DFT results

According to HSE06, LaLuS3 (Pnma, #62) has an E_form of -2.35 eV atom⁻¹.
According to SevenNet-0 (machine-learned potential), Fe2MnPdNi4 (P4/mmm, #123) (remark: without LO-TO splitting) has a maximum zone-center phonon frequency (no LO-TO splitting) of 272 cm-1.
At the optB88-vdW level, NbMoWPt2Si6 (P1, #1) (P1 site ordering, fraction of unlike pairs = 0%) (remark: doubtful: the average over energy may be far from the value at the Fermi level itself, and can even change the other way) shows a near-Fermi-level density of states (DOS, window half-width ≈ 0.4 eV) of 0.474 states/eV per atom.
As measured, unstrained PdS (P42/m) has a volume of 17.08 Å³/atom (diffraction). According to MACE-MPA-0 (machine-learned potential), PdS (P6_3/mmc, #194) (+2% (0001) biaxial strain) has an average volume per atom of 17.0 Å^3/atom.